PBEsol ΔSCF, scaled to measurement gives NaSrPO₄ (space group C2/m, No. 12) an energy of Ce³⁺'s lowest 4f-5d absorption of 3.86 eV.
PBEsol ΔSCF, scaled to measurement predicts that Ca(PF₆)₂ (space group R3̄, No. 148) has an energy of Ce³⁺'s lowest 4f-5d absorption of 5.18 eV.
PBEsol ΔSCF, scaled to measurement gives Sr3H4(BH4)2 (space group C2/m) (site: Sr1) an energy of Ce³⁺'s lowest 4f-5d absorption of 2.07 eV.
PBEsol ΔSCF, scaled to measurement predicts that cubic YOF (space group F-43m) has an energy of Ce³⁺'s lowest 4f-5d absorption of 3.53 eV and an energy of Ce³⁺'s 5d-4f emission of 3.39 eV.